We ran PBEsol+D3(BJ) on a freestanding sheet of Te$_{2}$As$_{2}$Se in #166 (1-layer slab) and found that its EA is 4.14 eV. When a neutral Ba vacancy (site 3 of 3) in Ba4SeTe3 in Pmmm (32-atom cell, from the pure elements) is calculated with WC (remark: doubtful: it includes the strain energy of another functional's geometry), the E$_{form}$ is 6.65 eV. We ran r²SCAN on BiSbP$_{2}$ in #6 and found that its volume per atom is 25.1 A^3/atom. We ran PBEsol on the intermetallic PuRu(110) surface in #221 (d$_{slab}$ = 11.7 Å) (remark: doubtful) and found that its work function φ is 3.20 eV. When Na on the Sr site in intermetallic SrRuIr$_{2}$Ga$_{4}$ in #166 (1 of 4 replaced) is calculated with r2SCAN+SOC (remark: doubtful: it includes the strain energy of another functional's geometry), the substitutional energy is 1.60 eV. We ran PBEsol on Pb on the Ag site in rubidium potassium silver telluride RbKAg$_{2}$Te$_{2}$ in #164 (1 of 8 replaced) (remark: doubtful: the moment doesn't fit the electron count, so bands are partly filled on this k-mesh) and found that its total spin magnetic moment of the cell is 0.597 μ_B and its highest spin moment of any atom is 0.175 μ_B. When a neutral Pt-on-Ir antisite in intermetallic Ir$_{2}$Co$_{2}$PtAl$_{5}$ in #12 (supercell of 30 atoms) is calculated with r²SCAN, the electronic density of states near the Fermi level (within about 0.4 eV) is 0.346 states/eV per atom. We ran HSE06 on Sn substituting for Si in beta-MoSi2 in P6222 (16.7% Sn) and found that its calculated largest energy gap near the Fermi level is 0.401 eV and its calculated energy gap between occupied and unoccupied states is 0.401 eV. When Ge on the Al site (8-fold site) in intermetallic Ir$_{5}$ZnAl$_{4}$ in #123 (1 of 16 replaced) is calculated with mBEEF (remark: doubtful: it includes the strain energy of another functional's geometry), the substitutional energy is 2.47 eV. When the intermetallic CaLa$_{2}$Ru(100) surface in #12 (d$_{slab}$ = 12.6 Å) is calculated with HSE06, the electronic density of states near the Fermi level (within about 0.2 eV) is 0.514 states/eV per atom. We ran PET-OMat-S (machine-learned potential) on HfS in I41md and found that its volume per atom is 17.2 A^3/atom. We ran r²SCAN on a (100) slab of yttrium iron germanide YFeGe in #139 (d$_{slab}$ = 6.0 Å) and found that its net spin moment is 0.63 Bohr magnetons per atom. We ran MS-B86bl on a neutral Ir vacancy defect (next to 7 Hf and 4 Ir) in intermetallic Hf$_{6}$Ir$_{5}$Rh in #2 (supercell of 24 atoms) and found that its electronic density of states near the Fermi level (within about 0.4 eV) is 0.487 states/eV per atom. We ran OFR2 on intermetallic Ba$_{4}$SrCa$_{2}$ in #166 and found that its electronic density of states near the Fermi level (within about 0.4 eV) is 1.444 states/eV per atom. When Zn on the Cd site in cesium cadmium bromide Cs$_{3}$CdBr$_{5}$ in #140 (1 of 4 replaced) is calculated with r²SCAN, the substitutional energy is -0.24 eV. When a neutral B interstitial in intermetallic CoGa$_{5}$ in #140 (24-atom cell, Co-rich growth conditions) is calculated with mBEEF (remark: doubtful: it includes the strain energy of another functional's geometry), the E$_{form}$ is 1.53 eV. When a neutral Ni vacancy defect in intermetallic HfTiMoNi in #99 (supercell of 32 atoms) is calculated with r²SCAN, the avg. 1NN radial relaxation around the defect (+ outward, − inward) is 0.010 Å and the maximum displacement of a host atom from its unrelaxed position is 0.047 Å. When Au on the Pt site in zirconium platinum silicide Zr$_{2}$PtSi$_{2}$ in #127 (1 of 6 replaced) is calculated with r²SCAN, the substitutional energy is 1.61 eV. In experiments on KFeF3 (Pm-3m), the ordered moment is 4.42 μB (for Fe). We ran r2SCAN+rVV10 on the potassium iron fluoride KFeF$_{3}$ in #221 and found that its degree of spin polarisation around E$_{F}$ is -100 % and its highest spin moment of any atom is 3.591 μ_B. When a (110) slab of potassium osmium bromide K$_{2}$OsBr$_{6}$ in #12 (d$_{slab}$ = 11.7 Å) is calculated with PBEsol, the work function φ is 5.20 eV. When Si on the Ag site in intermetallic Ti$_{2}$Ag in #139 (1 of 9 replaced) is calculated with PBEsol, the electronic density of states near the Fermi level (within about 0.4 eV) is 0.886 states/eV per atom. When Ru on the Ir site in iridium aluminum fluoride IrAlF$_{6}$ in #148 (1 of 4 replaced) is calculated with r²SCAN, the substitutional energy is -1.25 eV. We ran PBEsol on the intermetallic PtNi$_{2}$Cu$_{3}$(11$\bar{2}$0) surface in #187 (d$_{slab}$ = 7.7 Å) and found that its surface energy σ is 2.11 J m⁻². When the intermetallic YRhAu$_{2}$(100) surface in #119 (d$_{slab}$ = 12.5 Å) is calculated with HSE06 (remark: doubtful: it includes the strain energy of another functional's geometry), the surface energy σ is 1.33 J m⁻². We ran MACE-MPA-0 (machine-learned potential) on a (111) slab of chromium platinum boride Cr$_{2}$Pt$_{6}$B in #225 (d$_{slab}$ = 9.2 Å) and found that its surface energy σ is 1.42 J m⁻². We ran r²SCAN on a neutral Rh vacancy defect (site 2 of 3) in lanthanum rhodium silver arsenide La$_{2}$Rh$_{4}$AgAs$_{3}$ in #115 (supercell of 30 atoms) and found that its electronic density of states near the Fermi level (within about 0.4 eV) is 0.536 states/eV per atom. When the intermetallic RuPt$_{2}$Al$_{4}$(10$\bar{1}$1) surface in #166 (d$_{slab}$ = 10.8 Å) is calculated with HSE12s+SOC (remark: doubtful: it includes the strain energy of another functional's geometry), the surface energy σ is 1.97 J m⁻². We ran PBEsol on a neutral C vacancy defect (site 2 of 3) in Hf$_{8}$C$_{5}$N$_{3}$ in #166 (supercell of 32 atoms) and found that its electronic density of states near the Fermi level (within about 0.4 eV) is 0.226 states/eV per atom. When Nb on the W site (next to 9 Al and 3 Cu) in intermetallic W$_{2}$AgCuAl$_{8}$ in #149 (1 of 6 replaced) is calculated with PBEsol, the substitutional energy is -0.49 eV. When Ba on the Ca site in intermetallic CaNi$_{3}$Al$_{2}$ in #191 (1 of 6 replaced) is calculated with r2SCAN+rVV10, the substitutional energy is 1.27 eV. We ran PBEsol on monoclinic ordered Sn0.25Ge0.75S0.25Te0.25Se0.5 in Pm, #6 and found that its G$_{H}$ is 28.07 GPa, its E$_{VRH}$ is 70.06 GPa, its maximum zone-centre phonon frequency ω$_{max}$ of the modelled cell is 196.9 cm^-1, its Hill-averaged Poisson ratio is 0.248, its polycrystalline longitudinal sound velocity is 3.799 km s⁻¹ and its transverse sound velocity v$_{t}$ of the polycrystalline aggregate is 2.199 km s⁻¹. We ran r²SCAN on the (110) surface of Mg2C in Fm-3m (15.3 Å film) and found that its mean distance to the closest neighbouring atom is 2.302 Å, its z$_{max}$ − z$_{min}$ of the slab's atomic positions is 13.46 Å and its closest atom–atom distance is 2.227 Å.